DFT results

[DFT (PBEsol)] Ba2TiPbO6 (space group Fm-3m) (remark: doubtful: the cell's symmetry or starting geometry may have kept it from a lower structure): static dielectric constant = 50
[DFT (PBE)] ordered ZnS0.5Se0.5 (space group P3m1, no. 156): static dielectric constant = 10
[DFT (PBE)] O3 Pb1 Ti1 (space group R3m, no. 160): static dielectric constant = 149 [experimental value: O3 Pb1 Ti1 (P4mm): static permittivity = 200 (ceramic, approximate)]
[DFT (r2SCAN)] Co1 Si1 V1 (space group F-43m, no. 216): static dielectric constant = 39
[DFT (PBE)] ordered Sc0.5Ga0.5N (space group R-3m, no. 166): static dielectric constant = 53
[DFT (PBE)] Cl2 N2 Si1 Sr2 (space group C2/m, no. 12): static dielectric constant = 13
[DFT (PBEsol)] Mg1 S1 (space group P63mc, no. 186), +1% isotropic strain within the (0001) plane: static dielectric constant = 7 [experimental value: unstrained Mg1 S1 (rock salt, Fm-3m): static permittivity = 11]
[DFT (PBEsol)] ordered Mg2Sn0.5Si0.5O4 (space group P3m1, no. 156), +0.5% [0001] uniaxial strain: static dielectric constant = 11
[DFT (PBE)] Al3 As2 Sb1 (space group Imm2, no. 44) (remark: doubtful): static dielectric constant = 12
[DFT (PBEsol)] MgZn3O4 (space group Pmm2), -2% biaxial strain in the (001) plane (remark: doubtful): static dielectric constant = 9
[DFT (PBE)] CdZn3S3Se (space group Cm), -0.8% biaxial strain in the (001) plane: static dielectric constant = 10
[DFT (PBEsol)] ordered Mg0.5Zn0.5O (space group C2/m, no. 12), +2% [010] uniaxial strain: static dielectric constant = 18
[DFT (PBE)] C1 Li1 (space group Immm, no. 71): static dielectric constant = 6
[DFT (PBEsol)] rhombohedral Al4C3 (space group R-3m, no. 166), -1.5% isotropic strain within the (0001) plane: static dielectric constant = 16
[DFT (PBEsol)] Be1 K1 Sb1 (space group P63mc, no. 186) (remark: doubtful): static dielectric constant = 11
[DFT (PBEsol)] ordered In0.75Ga0.25P (space group P-43m, no. 215) (remark: doubtful): static dielectric constant = 15
[DFT (PBE)] cotunnite-type SrH2 (space group Pnma), -2.4% biaxial strain in the (001) plane: static dielectric constant = 10
[DFT (PBEsol)] Ag2 As1 Bi1 K4 (space group Amm2, no. 38), +3% isotropic strain within the (001) plane (remark: doubtful): static dielectric constant = 13
[DFT (PBE)] Ba1 O3 Ti1 (space group Amm2, no. 38), -1.5% isotropic strain within the (010) plane: static dielectric constant = 56 [experimental value: unstrained Ba1 O3 Ti1 (orthorhombic, Amm2): static permittivity = 800 (213 to 268 K, approximate, below 1e8 Hz)]
[DFT (PBE)] C (space group Fd-3m, no. 227), -1.5% isotropic strain within the (001) plane: static dielectric constant = 6 [experimental value: C (diamond, Fd-3m): static permittivity = 5.5 (undoped)]
[DFT (LDA)] rutile GeO2 (space group P42/mnm): static dielectric constant = 13 [experimental value: static permittivity = 14.5 (single crystal, in the basal plane, infrared reflectance)]
[DFT (PBEsol)] C3 Ge2 Pb1 (space group P3m1, no. 156) (remark: doubtful): static dielectric constant = 15
[DFT (PBEsol)] orthorhombic LiInSe2: static dielectric constant = 9 [experimental value: static permittivity = 8.5 (orthorhombic)]
[DFT (r2SCAN)] ordered Mg0.5Cd0.5S0.5Se0.5 (space group P3m1, no. 156), -2.4% biaxial (10-10) strain at constant perpendicular cell length: static dielectric constant = 8